DFT results

Crystal	Symmetry	System	lab value	Method	Result
Pb<sub>4</sub>SnSeTe<sub>4</sub>	R3m	-	-	DFT (PBEsol)	a-axis lattice constant 4.485 angstrom; c lattice constant 54.94 angstrom; D<sub>calc</sub> 8.000 g/cm^3; average nearest-neighbor distance 3.152 angstrom; shortest interatomic distance d<sub>min</sub> 3.014 angstrom
HfWO<sub>4</sub>	Pc	-	-	DFT (r2SCAN)	a-axis lattice constant 5.022 angstrom; lattice constant b 5.043 angstrom; c lattice constant 5.290 angstrom; D<sub>calc</sub> 10.80 g/cm^3; average nearest-neighbor distance 2.047 angstrom; cell angle beta (conventional cell) 102.0 degrees
Mg<sub>5</sub>Zn	P2/m	-	-	DFT (PBEsol)	a-axis lattice constant 5.344 angstrom; lattice constant b 3.146 angstrom; c lattice constant 14.85 angstrom
epsilon-FeSi-type NiSi	-	-	NiSi (B31 (MnP type), Pnma): density 5.86 g/cm³	DFT (r2SCAN)	a-axis lattice constant 4.464 angstrom; D<sub>calc</sub> 6.478 g/cm^3; average nearest-neighbor distance 2.333 angstrom; shortest interatomic distance d<sub>min</sub> 2.333 angstrom
SrAl<sub>4</sub>	I4/mmm	-	a = 4.46 Å (BaAl4 type (D1_3), X-ray diffraction), density 2.948 g/cm³ (X-ray density)	DFT (r2SCAN)	a-axis lattice constant 4.440 angstrom; c lattice constant 11.23 angstrom; D<sub>calc</sub> 2.934 g/cm^3; average nearest-neighbor distance 2.799 angstrom; shortest interatomic distance d<sub>min</sub> 2.617 angstrom
In<sub>2</sub>AlAs<sub>3</sub>	I-4m2	Se substituting for As (SeAs) (next to 2 Al and 2 In), 1 in 15	-	DFT (r2SCAN)	a-axis lattice constant 4.227 angstrom; c lattice constant 17.98 angstrom; avg. dopant–NN distance (4 neighbors) 2.671 angstrom; atomic volume change ΔΩ/Ω<sub>0</sub> 1.236 %
PtGe<sub>2</sub>	Pnnm	Ga substituting for Ge (GaGe), under +1% of biaxial strain in the (100) plane, 12.5% Ga	-	DFT (PBE)	a-axis lattice constant 5.795 angstrom; lattice constant b 6.344 angstrom; c lattice constant 3.009 angstrom; avg. dopant–NN distance (4 neighbors) 2.585 angstrom; atomic volume change ΔΩ/Ω<sub>0</sub> 0.469 %
GdPtBi	F-43m	-	a = 6.684 Å (single crystal, powder X-ray diffraction)	DFT (PBE)	a-axis lattice constant 6.792 angstrom; D<sub>calc</sub> 11.90 g/cm^3; average nearest-neighbor distance 2.941 angstrom; average nearest-neighbor distance around Gd (CN = 4) 2.941 angstrom
Pb<sub>4</sub>SnTe<sub>5</sub>	R-3m	-	-	DFT (r2SCAN)	a-axis lattice constant 4.597 angstrom; c lattice constant 56.38 angstrom
Sn<sub>2</sub>SeTe	R-3m	-	-	DFT (PBEsol)	a-axis lattice constant 4.332 angstrom; c lattice constant 21.12 angstrom
Li<sub>4</sub>AgF<sub>5</sub>	R-3m	Cd substituting for Ag (CdAg), 1 in 4	-	DFT (PBE)	a-axis lattice constant 2.939 angstrom; c lattice constant 38.88 angstrom; avg. dopant–NN distance (6 neighbors) 2.486 angstrom; atomic volume change ΔΩ/Ω<sub>0</sub> 1.047 %
BN	Fmm2	-	BN (amorphous): density 2.28 g/cm³	rev-vdW-DF2	a-axis lattice constant 2.515 angstrom; lattice constant b 6.578 angstrom; c lattice constant 4.349 angstrom; D<sub>calc</sub> 2.291 g/cm^3; average nearest-neighbor distance 1.451 angstrom; mean interlayer distance 3.289 angstrom
ScInAl<sub>2</sub>O<sub>6</sub>	R3	-	-	DFT (PBEsol)	a-axis lattice constant 5.110 angstrom; c lattice constant 13.25 angstrom; D<sub>calc</sub> 5.148 g/cm^3; average nearest-neighbor distance 1.925 angstrom; average nearest-neighbor distance around Al (CN = 6) 1.931 angstrom
shandite Ni<sub>3</sub>Sn<sub>2</sub>S<sub>2</sub>	-	P substituting for S (PS), 25% P	-	DFT (PBE)	a-axis lattice constant 5.477 angstrom; c lattice constant 13.36 angstrom; avg. dopant–NN distance (3 neighbors) 2.191 angstrom; atomic volume change ΔΩ/Ω<sub>0</sub> -1.714 %
NbVN<sub>2</sub>	Pmm2	Sb substituting for Nb (Sb<sub>Nb</sub>), 12.5% Sb	-	DFT (r2SCAN)	a-axis lattice constant 2.792 angstrom; lattice constant b 2.868 angstrom; c lattice constant 4.934 angstrom; avg. dopant–NN distance (6 neighbors) 2.307 angstrom; atomic volume change ΔΩ/Ω<sub>0</sub> 1.361 %
Ti8N5	P-4m2	-	-	DFT (r2SCAN)	a-axis lattice constant 4.187 angstrom; c lattice constant 8.595 angstrom
LiPt<sub>2</sub>Sn	P6<sub>3</sub>/mmc	Ni substituting for Li (NiLi), 1 in 8	-	DFT (PBE)	a-axis lattice constant 4.497 angstrom; c lattice constant 8.190 angstrom; avg. dopant–NN distance (14 neighbors) 3.052 angstrom; atomic volume change ΔΩ/Ω<sub>0</sub> -0.716 %
2H-CuAlO2	P63/mmc	Sn substituting for Al, 1 in 8	-	DFT (PBE)	a-axis lattice constant 2.945 angstrom; c lattice constant 11.56 angstrom; avg. dopant–NN distance (6 neighbors) 2.097 angstrom; atomic volume change ΔΩ/Ω<sub>0</sub> 5.795 %
SrHfZn4Sb4	P2/m	-	-	DFT (PBEsol)	a-axis lattice constant 6.767 angstrom; lattice constant b 4.773 angstrom; c lattice constant 7.153 angstrom; cell angle beta (conventional cell) 91.94 degrees
Pb<sub>3</sub>SnS<sub>4</sub>	P4/mmm	-	-	DFT (PBE)	a-axis lattice constant 4.217 angstrom; c lattice constant 11.97 angstrom
ZrS	P4/nmm	Se substituting for S (SeS), 1 in 16	-	DFT (LDA)	a-axis lattice constant 3.571 angstrom; c lattice constant 5.388 angstrom; avg. dopant–NN distance (6 neighbors) 2.712 angstrom; atomic volume change ΔΩ/Ω<sub>0</sub> 0.826 %
Li<sub>4</sub>TiO<sub>4</sub>	Cmcm	Pb substituting for Ti (PbTi), 1 in 4	-	DFT (PBEsol)	a-axis lattice constant 8.004 angstrom; lattice constant b 7.364 angstrom; c lattice constant 6.201 angstrom; avg. dopant–NN distance (4 neighbors) 2.064 angstrom; atomic volume change ΔΩ/Ω<sub>0</sub> 2.795 %
ZrSi5C6	R3	-	-	DFT (PBE)	a-axis lattice constant 5.580 angstrom; c lattice constant 15.19 angstrom
wurtzite CdTe	-	-	a = 4.57, c = 7.47 Å (hexagonal), density 5.9 g/cm³ (wurtzite, 300 K)	DFT (PBEsol)	a-axis lattice constant 4.585 angstrom; c lattice constant 7.520 angstrom; D<sub>calc</sub> 5.822 g/cm^3; average nearest-neighbor distance 2.811 angstrom; shortest interatomic distance d<sub>min</sub> 2.811 angstrom